Simulation summary

Within r2SCAN-L, LaAu2Zn2 (I4/mmm) (+1.5% uniaxial strain along [001]) is found to have a density of states within about 0.2 eV of the Fermi energy of 0.580 states/eV per atom.
Mo2SiGe (Cmmm) was studied in PBEsol+DMFT, where its computed energy band gap equals 0.00 eV.
Zr2CSn (R-3m) was studied in vdW-DF2 (remark: without LO-TO splitting), where its top zone-centre optical mode equals 503 cm-1.
HfIn3Nb2Ti6 (Cmmm, No. 65) was studied in r2SCAN+D3(BJ), where its density of states within about 0.4 eV of the Fermi energy equals 1.076 states/eV per atom and its formation energy referenced to the P4/mmm phases of Ti2NbIn and Ti2HfIn equals 9.08 meV atom⁻¹.
Within r²SCAN, Ba2CrO4 (I4/mmm, No. 139) (lattice fixed to that of Ba2MoO4) is found to have a magnetic moment of 0.29 Bohr magnetons per atom.
Within GLLB-SC, B1 BaSe is found to have a computed energy band gap of 4.08 eV. When it is measured, the band gap is 3.6 eV.
Within DD-r2SCANH, AuO6Sr2Y (Fm-3m, No. 225) (lattice fixed to that of Ba2YAuO6) is found to have a computed smallest direct gap of 3.833 eV.
Within PET-OMat-S (machine-learned potential), ordered Ta0.25Nb0.75Mo (Pmmm, No. 47) (uniaxial strain ε = -0.8% along [010]) is found to have an energy relative to the unstrained structure of 0.469 meV atom⁻¹ and a uniaxial stress (tension positive) of -1.075 GPa.
Within r2SCAN+D3(BJ), ordered MgSe0.2Te0.8 (I-4m2, No. 119) is found to have a static dielectric constant ε_0 of 7.1.
GaPSc2 (Cmcm, No. 63) ((001) biaxial strain, ε = -1%) was studied in r²SCAN, where its volume equals 19.2 Å³ per atom.
Within MS2, BeCd3Se4 (P-43m, No. 215) (remark: doubtful: it includes the strain energy of another functional's geometry) is found to have a ΔH_f of -0.62 eV/atom.
Be2CdTe6Zn3 (P3m1, No. 156) (sheared by +1.5% between the [1-100] and [11-20] axes) was studied in r²SCAN, where its energy relative to the unstrained structure equals 0.523 meV atom⁻¹ and its stress in shear equals 0.404 GPa.